Computed values

HgZn4S2Te3 (No. 8) (-1.5% biaxial strain in the (001) plane) was studied in DFT-PBEsol, where its calculated smallest direct gap equals 0.536 eV.
Within DFT (LDA), C3H5N3O8 (No. 36) (-1.5% biaxial strain in the (001) plane) is found to have a calculated smallest direct gap of 3.538 eV.
Within LDA (VWN), KNaZn3O4 (No. 8) (+2.25% biaxial strain in the (001) plane) is found to have a calculated smallest direct gap of 1.174 eV.
Within revM06, KNaBeGeBr6 (No. 146) is found to have a calculated smallest direct gap of 6.217 eV.
Within HSE06+D3(BJ), SbS2 (No. 12) (+1.5% biaxial strain in the (001) plane) is found to have a calculated smallest direct gap of 1.889 eV.
Within GW (G₀W₀@r²SCAN), In3Al3As4P2 (Cm) (at 1 GPa) is found to have a calculated smallest direct gap of 1.821 eV.
delafossite InAgO2 (No. 166) (+2.25% shear strain between [1-100] and [11-20]) was studied in HSE12s, where its calculated smallest direct gap equals 2.795 eV. As measured, unstrained InAgO2 (3-layer polytype, R-3m) has a smallest direct gap of 3.0 eV (powder, diffuse reflectance).
Within ωB97X, CaAgSb (No. 62) (+0.5% biaxial strain in the (001) plane) is found to have a calculated smallest direct gap of 4.774 eV and a median energy of the optical transitions of 7.462 eV.
Within HISS, carbon disulfide (No. 136) (at 4 GPa) is found to have a calculated smallest direct gap of 3.578 eV.
NaLiGe2Cl6 (R3) was studied in DFT (LDA), where its calculated smallest direct gap equals 3.064 eV.
CH3Cl3Sn (Pnma) (at 2 GPa) was studied in HSE06+D3(BJ), where its calculated smallest direct gap equals 4.995 eV.
CdPb7Te8 (No. 160) was studied in hybrid DFT (HSE06), where its calculated smallest direct gap equals 1.173 eV.
Within hybrid DFT (HSE06), titanite-type CaSi2O5 (C2/c) is found to have a calculated smallest direct gap of 7.171 eV.
SnH7N3O3 (No. 14) was studied in HSE06+D3, where its calculated smallest direct gap equals 5.316 eV.
Within GW (G₀W₀@PBE), HfZrO4 (P-4m2) (+1.2% biaxial strain in the (001) plane) is found to have a calculated smallest direct gap of 5.706 eV.
AsPO4 (No. 88) (at 6 GPa) was studied in mTASK, where its calculated smallest direct gap equals 4.276 eV.
Within hybrid DFT (HSE06), gamma-Si3N4 (Fd-3m) is found to have a calculated smallest direct gap of 4.844 eV and a median energy of the optical transitions of 12.20 eV. Experiment gives it a band gap of 4.8 eV (c (cubic)).
Within DFT (r2SCAN), Cu2CdSnTe4 (I-42m) (+1% uniaxial strain along [110]) (remark: doubtful: the gap is so narrow that the bands may be crossed or inverted) is found to have a calculated smallest direct gap of 0.136 eV.
carbon dioxide (No. 136) (at 2 GPa) was studied in MVS, where its calculated smallest direct gap equals 8.400 eV.
Within hybrid DFT (HSE06), K2Ca2SbBi (No. 99) is found to have a calculated smallest direct gap of 1.847 eV, a shear modulus (Hill average) of 9.92 GPa, a Young's modulus (Hill average) of 25.23 GPa, an elastic constant C11 of 37.70 GPa, an elastic constant C12 of 2.51 GPa and an elastic constant C13 of 13.42 GPa.
C4H7BrClNS2 (No. 9) (at 1 GPa) was studied in HSE06+D3, where its calculated smallest direct gap equals 3.600 eV.
Within GFN1-xTB (tight binding), Pb2Si6C7Ge (No. 160) is found to have a calculated smallest direct gap of 0.797 eV.
C8H8N2O2 (No. 15) (at 1.5 GPa) was studied in GW (G₀W₀@PBE), where its calculated smallest direct gap equals 4.112 eV.
C4O2Se4 (No. 14) (+0.75% biaxial strain in the (010) plane) was studied in HSE06+D3, where its calculated smallest direct gap equals 3.550 eV, its hole mass (harmonic mean over directions) equals 3.773 m_e, its energy relative to the unstrained cell equals 0.097 meV/atom and its mean in-plane stress, positive in tension equals 0.207 GPa.
Sr2CdZnO2Se2 (No. 156) was studied in hybrid DFT (HSE06), where its calculated smallest direct gap equals 2.579 eV, its hole mass (harmonic mean over directions) equals 0.464 m_e, its shear modulus (Hill average) equals 27.15 GPa, its Young's modulus (Hill average) equals 70.37 GPa, its elastic constant C11 equals 100.7 GPa and its elastic constant C12 equals 44.66 GPa.
Within evGW0@r²SCAN, AgCNS (C2/c) is found to have a calculated smallest direct gap of 4.195 eV.
C2H8FN4O4P (Cc) (-2.4% uniaxial strain along [001]) was studied in DD-r²SCANH, where its calculated smallest direct gap equals 9.305 eV.
Zn3HgSe2Te2 (No. 38) was studied in DFT-PBEsol, where its calculated smallest direct gap equals 0.335 eV.
C8H7NO2 (No. 4) was studied in HISS, where its calculated smallest direct gap equals 3.911 eV.
ZrSe2O6 (P-3m1) was studied in evGW@r²SCAN, where its calculated smallest direct gap equals 7.001 eV.
Na2ZnSnSe4 (I-42m) (at 4 GPa) was studied in DFT (LDA), where its calculated smallest direct gap equals 1.591 eV.
Within HISS, PPbF7 (No. 2) is found to have a calculated smallest direct gap of 7.901 eV.